Computed values

cubic Hf3InN (space group No. 221) by r2SCAN meta-GGA -> mean atomic volume 17.5 Å^3/atom
cubic FeIr7 (space group No. 225), pressure: 15 GPa by SevenNet-l3i5 (machine-learned potential) (remark: not the ground state) -> mean atomic volume 13.6 Å^3/atom
tetragonal BaSe3 (space group No. 113) by r2SCAN meta-GGA -> mean atomic volume 29.0 Å^3/atom [measured: volume = 28.15 Å³/atom (diffraction)]
Cs3Au2Br (space group Immm), at 3 GPa by DFT (PBEsol) -> mean atomic volume 36.4 Å^3/atom
Hf3Zn2In (space group P4/mmm) by r²SCAN-L -> mean atomic volume 19.0 Å^3/atom
trigonal RbK5P2 (space group No. 156) by r2SCAN meta-GGA -> mean atomic volume 35.8 Å^3/atom
tetragonal ScAgTe2 (space group No. 115) by DFT-LDA -> mean atomic volume 28.8 Å^3/atom
tetragonal ZrPS (space group No. 129) by SG4 -> mean atomic volume 16.3 Å^3/atom